{"compound": "Li₆H₂ClF₃", "space_group": "Cm, #8", "method": "SevenNet-0 (machine-learned potential)", "remark": "doubtful: it relaxed to a cell whose proportions differ from the given one's by over 8%; without LO-TO splitting", "highest phonon wavenumber at q = 0 (without LO–TO splitting) [1/cm]": 1203}
{"compound": "CoNiV₂Sb₄", "space_group": "P3̄m1, #164", "method": "PBEsol+DMFT", "max. long-lived d moment (PM state) [μ_B]": 0.700, "maximum instantaneous local moment of a d shell [μ_B]": 2.119, "effective mass enhancement": 1.536}
{"compound": "Ta₃V₂Al₆", "space_group": "Cmmm, #65", "method": "PBEsol+DMFT", "max. long-lived d moment (PM state) [μ_B]": 0.474, "maximum instantaneous local moment of a d shell [μ_B]": 1.988, "effective mass enhancement": 1.271}
{"compound": "Cs₂CrBr₆", "space_group": "Fm3̄m, #225", "system": "+1% uniaxial strain along [110]", "method": "PBEsol", "volume [Å^3/atom]": 32.2}
{"compound": "HfNbLiCuSn₄", "space_group": "Pmm2, #25", "method": "PBEsol", "heat of formation [eV atom⁻¹]": -0.23}
{"compound": "Ga4AlN3As2", "space_group": "Cm", "method": "PET-OMAD-S (machine-learned potential)", "volume [Å^3/atom]": 14.9}
{"compound": "CaCuBi", "space_group": "P4/nmm, #129", "method": "WC", "volume [Å^3/atom]": 23.7}
{"compound": "SiGa", "space_group": "I-4m2", "method": "r2SCAN", "remark": "doubtful", "average vF [10⁵ m/s]": 12.14}
{"compound": "InAlPAs", "space_group": "Pmm2, #25", "system": "at 1.5 GPa", "method": "PBEsol", "largest P–ligand distance in the first coordination shell [angstrom]": 2.527, "volume change [%]": -2.030}
{"compound": "LaCuOTe", "space_group": "P4/nmm, #129", "method": "r2SCAN", "static relative permittivity": 19.3}
{"compound": "Te₂O₂SeS", "space_group": "Pm, #6", "system": "-1% biaxial strain in the (001) plane", "method": "HSE06+D3", "optical absorption threshold at 10 per micron [eV]": 3.237, "reflectivity at 589 nm [%]": 24.63, "n(589 nm)": 2.971, "imaginary refractive index (589 nm)": 0.000, "n(193 nm)": 1.596, "imaginary refractive index (193 nm)": 1.950}
{"compound": "thortveitite-type In2Ge2O7", "space_group": "C2/m", "system": "+3% shear strain between [001] and [010]", "method": "r2SCAN+D3(BJ)", "effective mass of electrons [mₑ]": 0.26}
{"compound": "PbS", "space_group": "Cmcm, #63", "system": "at 4 GPa", "method": "rev-vdW-DF2", "optical absorption threshold at 10 per micron [eV]": 1.599, "reflectivity at 589 nm [%]": 49.04, "n(589 nm)": 5.218, "n(193 nm)": 1.004, "imaginary refractive index (193 nm)": 2.075, "experiment": "PbS (Fm-3m) at ambient pressure: refractive index = 4.1"}
{"compound": "NpCl₃", "space_group": "P6₃/m, #176", "method": "PBEsol", "volume [Å^3/atom]": 24.1, "experiment": "volume = 25.36 Å³/atom (diffraction)"}
{"compound": "Ba₃Sc₂ZrO₉", "space_group": "P3̄m1, #164", "method": "MACE-MPA-0 (machine-learned potential)", "K0 [GPa]": 122}
{"compound": "Cd₅Zn₂S₆Se", "space_group": "R3m, #160", "system": "-2% uniaxial strain along [0001]", "method": "Stillinger-Weber (force field)", "volume [Å^3/atom]": 23.5}
{"compound": "Zn₃Hg₂S₄Se", "space_group": "I4̄m2, #119", "method": "HSE06", "heat of formation [eV atom⁻¹]": -0.64}
{"compound": "Ta₂MoAl₈Ni", "space_group": "P3m1, #156", "method": "PET-OMat-S (machine-learned potential)", "heat of formation [eV atom⁻¹]": -0.24}
{"compound": "Co6AgRu2Al6", "space_group": "Fmmm", "method": "r2SCAN", "density of states within about 0.4 eV of the Fermi energy [states/eV per atom]": 0.574, "spin polarization around the Fermi energy [%]": -49.81, "highest spin magnetic moment among all atomic sites [μ_B]": 1.619}
{"compound": "C12H12S4", "space_group": "P21/c", "system": "at 0.5 GPa", "method": "rVV10", "volume [Å^3/atom]": 9.8, "experiment": "C12H12S4 (P21/c) at ambient pressure: volume = 10.66 Å³/atom (296 K, diffraction)"}
{"compound": "Cr₄Al₁₁", "space_group": "P1̄, #2", "system": "+3.6% uniaxial strain along [100], other dimensions held", "method": "TM", "magnetic moment per atom [μ_B/atom]": 0.33}
{"compound": "TaRu₄Al₃", "space_group": "Cmmm, #65", "method": "PET-MAD-S 1.6 (machine-learned potential)", "volume [Å^3/atom]": 13.9}
{"compound": "Mn₄Co₃Pd", "space_group": "P4/mmm, #123", "method": "PET-OMat-S (machine-learned potential)", "K0 [GPa]": 194}
{"compound": "K₂LiMnH₆", "space_group": "P3̄m1, #164", "method": "PBEsol", "transverse sound velocity vt of the polycrystalline aggregate [km/s]": 2.422, "Debye temperature from elastic wave velocities [K]": 338.2}
{"compound": "CSe₂", "space_group": "P6₃/mmc, #194", "system": "at 4 GPa", "method": "SCAN", "theoretical energy band gap [eV]": 0.00}
{"compound": "Pb₃Hg₂S₄Se", "space_group": "I4̄m2, #119", "method": "PBEsol", "hole effective mass (harmonic mean over directions) [mₑ]": 0.797}
{"compound": "CdAuF5", "space_group": "P-1", "method": "CAM-B3LYP", "theoretical Eg^dir [eV]": 7.864}
{"compound": "AgZn₂GaO₄", "space_group": "I4̄2m, #121", "system": "at 16 GPa", "method": "MS0", "theoretical Eg^dir [eV]": 0.867}
{"compound": "ScSeCl", "space_group": "Pmmn, #59", "system": "on the lattice of ScSCl", "method": "PET-OMAD-S+D3(BJ) (machine-learned potential)", "polycrystalline shear modulus in the Voigt-Reuss-Hill approximation [GPa]": 27.08, "Young's modulus (Voigt–Reuss–Hill average) [GPa]": 69.95, "Poisson's ratio (Hill)": 0.291}
{"compound": "NaHf2Cl6", "space_group": "P-31m", "method": "SCAN", "density of states within about 0.2 eV of the Fermi energy [states/eV per atom]": 0.860}
{"compound": "C₄H₃Cl₂NS", "space_group": "P2₁/c, #14", "system": "at 3 GPa", "method": "HSE06+D3(BJ)", "volume [Å^3/atom]": 12.2, "experiment": "C4H3Cl2NS (P21/c) at ambient pressure: volume = 15.05 Å³/atom (293 K, diffraction)"}
{"compound": "beta-SnSe", "system": "-1.5% biaxial strain in the (001) plane", "method": "r2SCAN+rVV10", "lattice parameter a [angstrom]": 4.183, "b-axis lattice constant [angstrom]": 11.62, "lattice constant c [angstrom]": 4.267, "density [g/cm³]": 6.332, "average nearest-neighbor distance ⟨dNN⟩ [angstrom]": 2.698, "minimum first-shell distance around Se [angstrom]": 2.698, "experiment": "unstrained SnSe (orthorhombic distorted rock salt, Pnma): density = 6.18 g/cm³ (300 K)"}